DFT results

As measured, FeSi2 (β, Cmce) has a band gap of 0.85 eV (direct, approximate).
Task: estimate the r2SCAN result for iron disilicide (FeSi$_{2}$) (Cmcm).
Answer: theoretical band-gap energy 0.0 eV

Task: estimate the DD-r2SCANH with spin-orbit coupling result for diarsenic trioxide (As$_{2}$O$_{3}$) (Cmc2$_{1}$).
Answer: DD-r²SCANH direct–fundamental gap difference E$_{g}$,dir − E$_{g}$ 0.21 eV

Q: What does r2SCAN give for Cu$_{2}$ZrCl$_{6}$ (C2)?
A: The D$_{calc}$ is 3.32 g/cm³, the E$_{hull}$ (compound itself excluded from the hull) is 27 meV/atom and the E$_{coh}$ per atom is 3.76 eV per atom.

Q: What does r2SCAN give for PrNiSi(103) (I4$_{1}$md) (spin-unpolarized)?
A: The surface formation energy is 1.4 J/m^2.

Q: What does r2SCAN hyperfine tensors in a cluster-correlation expansion give for the NV defect in diamond (charge state −1, back Si, 0.65% C-13, 6% Si-29) with strain components (+0.1, +0.1, 0) in percent?
A: The T$_{2}$* is 2.53 µs and the Hahn-echo decay time is 1.50 ms.

Task: estimate the r2SCAN+rVV10 result for LaGeTe(112) (I4/mmm) (remark: perhaps lowered by a distortion).
Answer: surface formation energy 0.3 J/m^2

Q: What does r2SCAN give for LiMg$_{6}$Zn$_{2}$ScO$_{10}$ (C2/m)?
A: The E$_{hull}$ (compound itself excluded from the hull) is 29 meV/atom.

Q: What does r2SCAN+rVV10 give for the (111) surface of MnP-type PdGe (Pnma)?
A: The surface formation energy is 1.4 J/m^2.

In experiments on SnF4 (I4/mmm), the formation enthalpy is -1188 kJ/mol (298.15 K).
Task: estimate the r2SCAN+rVV10 result for tin tetrafluoride (SnF$_{4}$) (I4$_{1}$/amd).
Answer: formation energy from the elements -2.7 eV per atom

Q: What does r2SCAN+rVV10 give for CsRu$_{2}$As$_{2}$ (I4/mmm)?
A: The D$_{calc}$ is 6.78 g/cm³, the E$_{hull}$ (compound itself excluded from the hull) is -67 meV/atom, the E$_{coh}$ per atom is 4.54 eV per atom and the DOS at the Fermi level is 0.53 per eV per atom.

Task: estimate the r2SCAN+rVV10 result for Hf8Hg5C7 (R-3m).
Answer: theoretical band-gap energy 0.0 eV

Q: What does HSE06 give for rocksaline MgWN$_{2}$?
A: The theoretical E$_{g}$^dir is 2.41 eV.

Q: What does r2SCAN give for CsBa$_{2}$PtAg$_{5}$ (P$\bar{6}$m2)?
A: The net magnetization is 0.0 μB per atom.

Task: estimate the PET-MAD, on a structure that it relaxed and DFT didn't result for Ti$_{3}$C$_{2}$P$_{2}$(0001) (P$\bar{3}$m1).
Answer: ΔE$_{ads}$ of Cl* (MLFF energy, MLFF-optimised geometry) -0.25 eV, adsorption energy E$_{ads}$ of OH (structure optimized and energy computed with a machine-learning interatomic potential) -0.19 eV and difference in adsorption energies (Cl minus OH) from geometry optimisation with a machine-learned force field -0.07 eV

Task: estimate the r2SCAN result for Rb2Ti2O5 (C2/m).
Answer: stabilisation energy of the self-trapped hole relative to the delocalised hole 0.72 eV and energy of the self-trapped hole level above the valence band maximum 1.81 eV

Q: What does r2SCAN give for LiMg$_{2}$TcH$_{6}$ (R$\bar{3}$)?
A: The average volume per atom is 8 Å3/atom.

Task: estimate the r2SCAN result for NpPuO$_{6}$ (P$\bar{1}$).
Answer: average volume per atom 18 Å3/atom

Q: What does r2SCAN+rVV10 give for LiTbCl4 (I41/a)?
A: The formation energy from the elements is -2.5 eV per atom.

Q: What does r2SCAN+rVV10 give for aluminium oxyfluoride (AlOF) (Pmmn)?
A: The net magnetization is 0.0 μB per atom.

Q: What does our DFT code (rVV10) give for Mg-based ZIF with H at ring position 2 and F at ring positions 4 and 5?
A: The static dielectric constant (k value) is 3.22, the D$_{calc}$ is 0.847 g/cm³ and the diameter of the largest sphere that fits in the pores is 12.5 Å.

Task: estimate the r2SCAN result for Ir$_{2}$AlSi(331) (Fm$\bar{3}$m).
Answer: surface formation energy 0.7 J/m^2

Q: What does RPBE give for Pt$_{3}$Sn/Ru/Pt(111) (ε = −2%, T = 150 °C)?
A: The lowest energy of exchange with the subsurface layer is 0.78 eV.

Task: estimate the PBEsol result for full-Heusler YPd$_{2}$Sb.
Answer: D$_{calc}$ 9.30 g/cm³ and DOS at the Fermi level 0.33 per eV per atom

Q: What does r2SCAN give for SrCu$_{2}$Si$_{2}$(103) (I4/mmm)?
A: The work function is 3.5 eV.

Task: estimate the r2SCAN result for V3B4As (P-6m2).
Answer: formation energy from the elements -0.7 eV per atom

Task: estimate the rev-vdW-DF2 result for Ca$_{2}$HgBr$_{6}$ (R$\bar{3}$).
Answer: average volume per atom 31 Å3/atom

Task: estimate the r2SCAN result for DyCuS2 (Pnma) (remark: 4f moments left out).
Answer: net magnetization 0.0 μB per atom

Q: What does r2SCAN+rVV10 give for LuHSe (P$\bar{6}$m2)?
A: The formation energy from the elements is -1.6 eV per atom.

Task: estimate the VASP (PBE) result for B in Si(001) at +2.5% strain under As at Δμ = −0.37 eV.
Answer: potential at the clearing threshold -0.829 eV, average surface stress σ$_{s}$ 1.73 N/m, distance to the nearest phase boundary 0.43 eV and segregation energy E$_{seg}$ -0.0298 eV

In the lab, InGaS3 (P61) shows a band gap of 2.73 eV (imaging spectroscopic ellipsometry).
Task: estimate the HSE06+D3 result for InGaS$_{3}$ (P$\bar{3}$m1).
Answer: theoretical E$_{g}$^dir 1.69 eV, D$_{calc}$ 4.33 g/cm³ and E$_{hull}$ (compound itself excluded from the hull) 37 meV/atom

As measured, CoSi2 (Fm-3m) has a volume of 12.87 Å³/atom (diffraction).
Q: What does PBE give for CaF2-type cobalt disilicide?
A: The average volume per atom is 13 Å3/atom.

Task: estimate the r2SCAN+rVV10 result for the (001) surface of CsMo2As2 (I4/mmm).
Answer: work function 1.2 eV